Simulation summary

| Compound | Symmetry | System | Method | Remark | Result | experiment |
|---|---|---|---|---|---|---|
| Zn4S2SeTe | P-4m2 | P substituting for S, 1 in 8 | DFT (r2SCAN) | - | calculated widest gap in the density of states around EF 1.478 eV; calculated gap between the highest occupied and lowest unoccupied levels 0.000 eV | - |
| orthorhombic MgAl2O4 | Cmcm, No. 63 | - | PBE0 | - | calculated widest gap in the density of states around EF 7.942 eV; calculated gap between the highest occupied and lowest unoccupied levels 7.942 eV | - |
| tetragonal SiS2 | I-42d, No. 122 | Ni substitutional on Si (Ni_Si), sublattice concentration 1/8 | CAM-B3LYP | doubtful | calculated widest gap in the density of states around EF 3.659 eV | - |
| triclinic NbS2F2 | P-1, No. 2 | neutral F vacancy (V_F) (site 1 of 2), simulation box of 30 atoms | rVV10 | - | calculated widest gap in the density of states around EF 1.018 eV; calculated gap between the highest occupied and lowest unoccupied levels 0.207 eV | - |
| monoclinic ordered PbSe0.5Te0.5 | P2/m, No. 10 | Sb substitutional on Se (Sb_Se) (site 2 of 2), sublattice concentration 1/6 | DFT (LDA) | doubtful: the cells may differ in a second way, such as a distortion that only some of them made, so their differences needn't come from the stated change | calculated widest gap in the density of states around EF 0.438 eV | undoped PbSe0.5Te0.5 (alloy, Fm-3m): band gap = 0.3 eV (300 K, optical gap) |
| monoclinic Pb4CdTe5 | C2/m, No. 12 | Al substitutional on Pb (Al_Pb) (site 2 of 2), sublattice concentration 1/12 | hybrid DFT (HSE06) | - | calculated widest gap in the density of states around EF 0.478 eV; calculated gap between the highest occupied and lowest unoccupied levels 0.000 eV | - |
| monoclinic GaAlO3 | Cm, No. 8 | - | hybrid DFT (HSE06) | - | calculated widest gap in the density of states around EF 4.805 eV; calculated gap between the highest occupied and lowest unoccupied levels 4.805 eV | GaAlO3 (alloy, R-3c): band gap = 6.45 eV (film, XPS energy-loss onset) |
| tetragonal YSc2In3N6 | P4/mmm, No. 123 | - | HISS | - | calculated widest gap in the density of states around EF 1.967 eV; calculated gap between the highest occupied and lowest unoccupied levels 1.967 eV | - |
| ordered HfS0.5Se1.5 | - | 2D sheet | hybrid DFT (HSE06) | - | calculated widest gap in the density of states around EF 1.395 eV; calculated gap between the highest occupied and lowest unoccupied levels 1.395 eV | - |
| cubic Ag4TeO4S | P2_13, No. 198 | As substitutional on S (As_S), sublattice concentration 1/4 | hybrid DFT (HSE06) | doubtful: the cell isn't fully relaxed | calculated widest gap in the density of states around EF 1.230 eV; calculated gap between the highest occupied and lowest unoccupied levels 0.000 eV | - |
| monoclinic Ba2BiTaO6 | - | Sr substitutional on Ba (Sr_Ba), sublattice concentration 1/8 | DFT (r2SCAN) | - | calculated widest gap in the density of states around EF 3.003 eV; calculated gap between the highest occupied and lowest unoccupied levels 3.003 eV | Ba2BiTaO6 (R-3): band gap = 3.2 eV (film, 40 nm, optical absorption) |
| monoclinic Ge2N2O | Cm, No. 8 | Sn substitutional on Ge (Sn_Ge), sublattice concentration 1/12 | DFT (r2SCAN) | - | calculated widest gap in the density of states around EF 3.098 eV; calculated gap between the highest occupied and lowest unoccupied levels 3.098 eV | - |
| post-perovskite MgGeO3 | Cmcm | - | HISS | - | calculated widest gap in the density of states around EF 5.972 eV; calculated gap between the highest occupied and lowest unoccupied levels 5.972 eV | MgGeO3 (Pbca): optical gap = 5.68 eV (polycrystal, 295 K, diffuse reflectance) |
| In3GaN4 | I-42m | - | hybrid DFT (HSE06) | - | calculated widest gap in the density of states around EF 0.952 eV; calculated gap between the highest occupied and lowest unoccupied levels 0.952 eV | - |
| HgZn3S3Se | R3m | neutral Zn-on-Hg antisite, 32-atom cell | RS-DDH+SOC | - | calculated widest gap in the density of states around EF 1.980 eV; calculated gap between the highest occupied and lowest unoccupied levels 1.980 eV | - |
| rhombohedral LiLa2FeO6 | R-3, No. 148 | W substitutional on Fe (W_Fe), sublattice concentration 1/4 | AM05 | not the ground state | calculated widest gap in the density of states around EF 0.955 eV; calculated gap between the highest occupied and lowest unoccupied levels 0.000 eV | - |